{"formula": "Sr2NbMoO6", "sg": "P4/mbm", "xc": "r2SCAN+rVV10", "volume [Å³ per atom]": 12.8}
{"formula": "Tl2PbZrS4", "sg": "#15", "measured": "volume = 25.31 Å³/atom (296 K, diffraction)", "xc": "r2SCAN+rVV10", "volume [Å³ per atom]": 25.4}
{"formula": "In6AlIrSiO8", "sg": "#216", "xc": "GGA-PBE", "volume [Å³ per atom]": 15.2}
{"formula": "MgHg", "sg": "P63/mmc", "measured": "MgHg (Pm-3m): volume = 20.35 Å³/atom (diffraction)", "xc": "r²SCAN", "volume [Å³ per atom]": 21.9}